Compound & Symmetry & System & Method & Remark & Result & lab value \\
\hline
PbSnCdS$_3$ & I4mm & - & GGA-PBEsol & - & average volume per atom 23.4 Å³/atom & - \\
VReS2Te2 & No. 187 & - & LDA & - & mean density of states in a window of roughly ±0.2 eV centred on E$_F$ 0.532 states/eV per atom & - \\
ordered Ta$_{0.5}$Nb$_{0.5}$C & P$\bar{6}$ & - & GGA-PBE & - & unit-cell edge length a 5.299 Å; unit cell dimension c 6.022 Å; density 10.14 g/cm3; mean nearest-neighbor separation 2.167 Å; minimum first-shell distance around Nb 2.153 Å; largest Nb–ligand distance in the first coordination shell 2.205 Å & - \\
rock-salt scandium nitride & Fm$\bar{3}$m & - & PET-OMat-S+D3(BJ) (machine-learned potential) & - & E$_{form}$ -2.14 eV/atom & formation enthalpy = -285 kJ/mol (298 K) \\
In$_5$AlP$_6$ & P$\bar{4}$m2 & under uniaxial strain of +2.4% in the [001] direction & GFN1-xTB (tight binding) & - & average volume per atom 25.7 Å³/atom & - \\
ordered Sn$_{0.5}$Si$_{0.5}$O$_2$ & P2 & ε$_{biax}$ = -0.8% in the (100) plane & GGA-PBE & - & energy relative to the unstrained structure 0.569 meV atom⁻¹; half-trace of the in-plane stress tensor (compression negative) -0.483 GPa & - \\
Li$_2$TaSbO$_6$ & R$\bar{3}$ & - & GGA-PBE & - & calculated bandgap energy 2.94 eV & - \\
MnCd$_3$ & P4/mmm & - & GGA-PBE & - & mean density of states in a window of roughly ±0.4 eV centred on E$_F$ 0.519 states/eV per atom; max. atomic spin moment m$_s$ 3.691 Bohr magnetons & - \\
ZnSnO2 & P4mm & - & r²SCAN+rVV10 & - & electron band mass 0.51 m0 & - \\
VAsBr & Cmmm & at 4 GPa & HSE03 & - & net magnetization 0.12 μB/atom & - \\
In2GeSiO7 & Cm & - & SevenNet-0 (machine-learned potential) & - & lowest zone-centre optic mode frequency (negative when imaginary) 93.98 cm⁻¹ & - \\
TiTa$_2$NbO$_8$ & C2/m & - & PET-OMat-S (machine-learned potential) & - & compression modulus 207 GPa & - \\
HfTi$_5$N$_6$ & P$\bar{3}$1m & - & MACE-MPA-0 (machine-learned potential) & without LO-TO splitting & highest phonon wavenumber at q = 0 (without LO–TO splitting) 568 cm⁻¹ & - \\
Ti5Al2C3 & R-3m & +1% biaxial strain in the (10-10) plane & GGA-PBEsol & - & mean density of states in a window of roughly ±0.2 eV centred on E$_F$ 0.336 states/eV per atom; energy relative to the unstrained structure 2.816 meV atom⁻¹; half-trace of the in-plane stress tensor (compression negative) 3.464 GPa & - \\
TlBiS2 & R-3m & - & GGA-PBE & - & calculated E$_g$^dir 0.261 eV & band gap = 0.4 eV \\
Pb4SSe3 & Pmm2 & - & vdW-DF2 & - & electron band mass 0.16 m0 & - \\
Sn$_2$BiTaO$_6$ & R$\bar{3}$ & - & GGA-PBEsol & - & calculated E$_g$^dir 2.129 eV & - \\
CoPt$_2$Fe & R$\bar{3}$m & - & EAM (force field) & - & arithmetic mean of the Voigt and Reuss shear moduli 58.01 GPa; Hill Young's modulus E$_H$ 159.8 GPa; C$_{11}$ 329.2 GPa; C$_{12}$ 182.6 GPa; C$_{13}$ 152.4 GPa; C$_{33}$ 323.9 GPa & - \\
zinc-blende GaAs & F-43m & - & r²SCAN & - & compression modulus 72 GPa & bulk modulus = 75.3 GPa (293 K) \\
WMoS2Se2 & P-6m2 & - & PBE+D3(BJ) & - & average volume per atom 18.5 Å³/atom & - \\
SrCaRh$_3$O$_8$ & R3m & - & MACE-MPA-0 (machine-learned potential) & - & average volume per atom 13.7 Å³/atom & - \\
titanium trialuminide (TiAl$_3$) & Cmmm & - & r²SCAN & - & lowest zone-centre optic mode frequency (negative when imaginary) 96.09 cm⁻¹ & - \\
Zr$_2$MoRh$_3$ & R$\bar{3}$m & ε$_{biax}$ = -3% in the (0001) plane & GGA-PBE & - & unit-cell edge length a 5.184 Å; unit cell dimension c 12.71 Å; density 9.884 g/cm3; mean nearest-neighbor separation 2.735 Å; minimum first-shell distance around Zr 3.020 Å; largest Zr–ligand distance in the first coordination shell 3.230 Å & - \\
HfZr$_2$TiO$_8$ & P2/m & - & MACE-MPA-0 (machine-learned potential) & - & average volume per atom 10.8 Å³/atom & - \\
In2Ga3AlSb6 & P3m1 & - & GGA-PBEsol & - & arithmetic mean of the Voigt and Reuss shear moduli 24.86 GPa; Hill Young's modulus E$_H$ 63.40 GPa; C$_{11}$ 82.52 GPa; C$_{12}$ 33.11 GPa; C$_{13}$ 23.31 GPa; C$_{33}$ 99.25 GPa & - \\
GaB$_4$N$_3$As$_2$ & Cm & - & PET-OMAD-S+D3(BJ) (machine-learned potential) & - & E$_{form}$ -0.20 eV/atom & - \\
beta-lead dioxide & P4$_2$/mnm & under uniaxial strain of -3% in the [001] direction & r²SCAN & - & average volume per atom 14.1 Å³/atom & unstrained PbO2 (P42/mnm): volume = 13.88 Å³/atom (diffraction) \\
SiNbTa$_2$O$_8$ & P$\bar{4}$m2 & - & GGA-PBE & - & E$_{form}$ -2.20 eV/atom & - \\
ordered Hf$_{0.5}$Zr$_{0.5}$S$_2$ & P$\bar{3}$m1 & -2.4% axial strain along [1$\bar{1}$00] at fixed cross-section & PBE+D3(BJ) & - & harmonic average of the effective mass of holes over crystal directions 0.589 m0; energy relative to the unstrained structure 5.926 meV atom⁻¹; axial stress under uniaxial loading (tensile positive) -3.593 GPa & - \\
ordered PbSe$_{0.25}$Te$_{0.75}$ & C2/m & - & r²SCAN & - & E$_{form}$ -0.55 eV/atom & - \\
ordered Bi$_2$S$_{1.5}$Te$_{1.5}$ & - & nanosheet, +2% in-plane uniaxial strain perpendicular to the shortest lattice vector & GGA-PBEsol & - & unit-cell edge length a 4.138 Å; unit-cell edge length b 7.325 Å; mean nearest-neighbor separation 2.900 Å; thickness excluding van der Waals radii 7.195 Å; minimum first-shell distance around S 2.738 Å; largest S–ligand distance in the first coordination shell 3.201 Å & - \\
Ta2MoHg & Fm-3m & - & PET-MAD-S 1.6 (machine-learned potential) & - & E$_{form}$ 0.31 eV/atom & - \\